Simulation summary

Measurements on unstrained SnBa3O (Pm-3m) find a volume of 32.34 Å³/atom (diffraction).
Q: What does PET-MAD-S 1.6 (machine-learned potential) give for antiperovskite SnBa3O (under biaxial strain of -3% in the (001) plane)?
A: The volume per atom is 31.2 A^3/atom.

Task: estimate the SCAN result for SnCa2Te3 (space group P-3m1, #164) (remark: doubtful: it includes the strain energy of another functional's geometry).
Answer: ΔHf -1.26 eV atom⁻¹

Task: estimate the r2SCAN+D3(BJ) result for C14H18Ag2Cl4N2 (space group C2/m, #12) (under biaxial strain of +1.5% in the (001) plane) (remark: doubtful).
Answer: conduction-band effective mass 1.30 m_e

In experiments on unstrained NiKF3 (cubic perovskite, Pm-3m), the band gap is 6.2 eV (approximate value).
Q: What does TPSS give for perovskite NiKF3 (under biaxial strain of -1.5% in the (001) plane)?
A: The calculated energy gap is 2.04 eV.

Q: What does TM give for CdTl2GeS4 (space group I-42m, #121)?
A: The conduction-band effective mass is 0.46 m_e.

Q: What does CAM-B3LYP give for CdK2GeTe4 (space group I-42m, #121)?
A: The calculated energy gap is 3.83 eV.

Q: What does r2SCAN+D3(BJ) give for NbMo2S3Se3 (space group P3m1)?
A: The unit-cell parameter a is 3.289 Å, the unit-cell parameter c is 18.75 Å, the mass density is 5.842 g/cc and the average nearest-neighbour interatomic distance is 2.467 Å.

Q: What does DFT (r2SCAN) give for SnGe3Se4 (space group Pmmm, #47)?
A: The 589 nm reflectivity is 67.42 %, the refractive index at a wavelength of 589 nm is 5.385, the k at 589 nm is 5.035, the refractive index at a wavelength of 193 nm is 0.841 and the k at 193 nm is 1.369.

Task: estimate the DFT (r2SCAN) result for Al6NiRhCo4 (space group Imm2, #44) (remark: doubtful).
Answer: volume per atom 11.8 A^3/atom

Task: estimate the HSE06+D3 result for PtHf3S8 (space group P-3m1, #164).
Answer: volume per atom 21.7 A^3/atom

Q: What does hybrid DFT (HSE06) give for BiAlTe (space group Pnma, #62) (using the InBiTe cell parameters)?
A: The calculated minimum direct band gap is 1.118 eV.

Q: What does DFT (r2SCAN) give for La6GeTe3S2 (space group C2/m) (+2.4% uniaxial strain along [010])?
A: The average DOS within approximately ±0.4 eV of the Fermi level is 0.471 states/eV per atom, the strain energy per atom is 3.876 meV atom⁻¹ and the uniaxial stress (+ tensile, − compressive) is 1.637 GPa.

Q: What does DFT (r2SCAN) give for Ca5P8 (space group C2/m, #12) (under biaxial strain of +1% in the (001) plane)?
A: The volume per atom is 22.9 A^3/atom.

Q: What does PET-OMat-S (machine-learned potential) give for CoV5Si2 (space group P-4m2, #115)?
A: The volume per atom is 12.6 A^3/atom.

Q: What does DFT (PBEsol) give for Cd2SrF6 (space group C2/m, #12)?
A: The volume per atom is 17.2 A^3/atom.

Q: What does TM give for IrAgS2 (space group P-3m1, #164)?
A: The calculated energy gap is 0.49 eV.

Q: What does OFR2 give for Hg4Se3Te (space group R3m) (+1% biaxial strain in the (0001) plane)?
A: The volume per atom is 30.8 A^3/atom.

Q: What does r2SCAN+D3(BJ) give for VNb3Se8 (space group P-6m2, #187)?
A: The C13 is 13.47 GPa, the C33 is 41.12 GPa, the C44 is 12.97 GPa, the maximum local spin moment is 1.211 μB and the Poisson's ratio νH in the Hill approximation is 0.246.

Q: What does PET-MAD-S 1.6+D3(BJ) (machine-learned potential) give for BaAu2F12 (space group P-4m2)?
A: The C44 is 4.47 GPa and the Poisson's ratio νH in the Hill approximation is 0.376.

Task: estimate the MACE-MPA-0 (machine-learned potential) result for Hf2Ti2Mn3Ir (space group Pmmm) (+1.6% biaxial strain in the (100) plane).
Answer: volume per atom 15.4 A^3/atom

Q: What does DFT (r2SCAN) give for Be6Cd2S5Te3 (space group P3m1, #156)?
A: The calculated minimum direct band gap is 0.244 eV.

Q: What does AM05 give for MoTiHf2N2 (space group Amm2, #38)?
A: The average DOS within approximately ±0.2 eV of the Fermi level is 0.538 states/eV per atom.

Experimentally, TaN (phase not stated) has a formation enthalpy of -58.2 kcal/mol (298 K).
Q: What does DFT (PBEsol) give for TaN (space group P63mc, #186)?
A: The ΔHf is -0.91 eV atom⁻¹.

Q: What does DFT (r2SCAN) give for RuW5Ta6 (space group Immm, #71)?
A: The incompressibility is 263 GPa.

Task: estimate the vdW-DF-C09 result for MoMnF5 (space group C2/c).
Answer: total magnetic moment per atom 0.29 μB/atom

Q: What does DFT (r2SCAN) give for Al2Ga2N3As (space group Cm, #8)?
A: The average DOS within approximately ±0.2 eV of the Fermi level is 0.064 states/eV per atom.

Task: estimate the TM result for a 2D form of AmOBr (both in-plane lattice constants changed by +2.25%) (remark: doubtful).
Answer: electron work function 5.27 eV

Q: What does hybrid DFT (HSE06) give for Ga3Pd2 (space group P63/mmc, #194) (using the Pd2Sn3 cell parameters) (remark: doubtful)?
A: The average DOS within approximately ±0.2 eV of the Fermi level is 0.415 states/eV per atom.

Q: What does rSCAN give for D022 TaPd3 (space group I4/mmm) (+2.4% uniaxial strain along [100])?
A: The average DOS within approximately ±0.2 eV of the Fermi level is 0.358 states/eV per atom and the Fermi-surface average of vF is 5.379 10⁵ m/s.

Task: estimate the SevenNet-l3i5 (machine-learned potential) result for GaAl2ScN4 (space group Cmmm, #65).
Answer: incompressibility 225 GPa

Q: What does MACE-MPA-0 (machine-learned potential) give for ZnCdMg2S4 (space group P3m1, #156) (under biaxial strain of +2.4% in the (0001) plane)?
A: The volume per atom is 23.9 A^3/atom.

As measured, unstrained Ni2CuSn (Fm-3m) has a volume of 13.05 Å³/atom (diffraction).
Q: What does optB88-vdW give for Ni2CuSn (space group Fm-3m) (+3% uniaxial strain along [110])?
A: The volume per atom is 13.6 A^3/atom.